Computed values

According to r2SCAN, Be5P7Sr2 (P-4m2) has a calculated energy band gap of 0.00 eV. According to PBEsol, for the best-conducting or the mean polarisation, RuIrP (F-43m) (wavelength: 450, thickness: 10) has a lowest plasmon energy for the electric field along the most conductive direction or averaged over directions of 21.55 eV. At the HSE06 level, Li5AgAs2 (Pmmn) shows a calculated energy band gap of 0.52 eV. According to r²SCAN+rVV10, H2KPS4 (P2_1) has a density ρ of 1.85 g/cm^3 and a cohesion energy of 3.21 eV atom⁻¹. At the r2SCAN level, AgAuRa (P6_3/mmc) shows a volume per atom of 30.6 A^3/atom. According to PBEsol, PPd3Pt5 (Cmcm) has a net spin moment of 0.00 μB per atom. At the DD-r²SCANH with spin-orbit coupling level, In3La3SnTe7 (R3) shows a calculated energy band gap of 1.28 eV. At the r²SCAN, from the optical spectrum level, NaAuZn2 (Fm-3m) shows a plasma frequency of the conduction electrons of 8.14 eV. At the DD-RSH-CAM with spin-orbit coupling level, AlN5SiTh2 (Ima2) shows a calculated difference between the lowest direct and fundamental band gaps (E_dir − E_g) in DD-RSH-CAM of 0.07 eV. At the r2SCAN level, Al2IrLi3 (R3m) shows a formation energy per atom of -0.47 eV atom⁻¹. According to r²SCAN, from the Fermi surface, Ba4Pd3Si5 (Pmm2) has a direction-averaged plasma frequency of 2.24 eV. According to r2SCAN, Ag3Sn (Pm-3m) has a formation energy per atom of 0.04 eV atom⁻¹. When Ag3Sn (Pmmn) is measured, the formation enthalpy is -18.76 kJ/mol, or -0.04862 eV/atom (298.15 K, solid-state EMF at 327-427 K). According to derived from HSE06 and from r²SCAN's bands fitted to HSE06's (with spin-orbit coupling), CaO (P6_3/mmc) (temperature: 300, bands: hse06, carriers: holes, doping: 19) has a calculated electronic band gap E_g with SOC included of 5.17 eV. Experimentally, CaO (Fm-3m) has a band gap of 7.0 eV. At the r2SCAN level, CaLuPd2 (P4/mmm) shows an α_sol (flat surface) of 33 %, a LSPR quality factor −ε′/ε″ (λ = 633 nm) of 1.45, an optical reflectance for 633 nm light of 73 %, a visible light transmission (VLT) at 10 nm film thickness of 52 %, a polarization contrast in reflectance at 633 nm of 5 points and a ⟨ε_2^inter⟩ (λ = 800–2500 nm) of 23.6. According to r²SCAN+rVV10, Na3BP2 (P21/c) has a net spin moment of 0.00 μB per atom. According to r²SCAN+rVV10, Li2Sn5 (P4/mbm) (wavelength: 633, thickness: 10) has a chroma C* of 1, an α_sol (flat surface) of 13 %, a visible light transmission (VLT) at 10 nm film thickness of 18 %, a bandwidth of hyperbolic dispersion of 0.00 eV and a polarization contrast in reflectance at 633 nm of 6 points. At the G₀W₀@r²SCAN level, CaLa3N3O (Pmm2) shows a G0W0-corrected r2SCAN minimum direct band gap of 1.35 eV and an E_g,dir − E_g (G0W0 on r2SCAN) of 0.00 eV. According to PBE, BiCsO6Ti2 (P4/mmm) has a formation energy per atom of -2.40 eV atom⁻¹. At the r²SCAN+rVV10 level, KPaO3 (Pnma) shows a density ρ of 6.50 g/cm^3, an E_compound − E_competing phases of -64 meV per atom and a cohesion energy of 6.66 eV atom⁻¹. According to r2SCAN, CNTa3 (P3m1) has a net spin moment of 0.00 μB per atom. According to PBE, CuPtTe3 (R3m) has a net spin moment of 0.00 μB per atom. According to r²SCAN+U+rVV10, CsMnBr4 (P4/mbm) has a density ρ of 3.89 g/cm^3 and an E_compound − E_competing phases of 151 meV per atom. According to r²SCAN+rVV10, AuKTe2 (P4/mbm) has a frequency of the lowest Γ-point optical mode of 19 cm^-1 and a wavenumber of the highest vibrational mode at the Brillouin zone center with TO–LO splitting of 189 cm^-1. According to r2SCAN, CdLa2O2Se2 (P4_2/nmc) has a static dielectric constant κ of 17.8.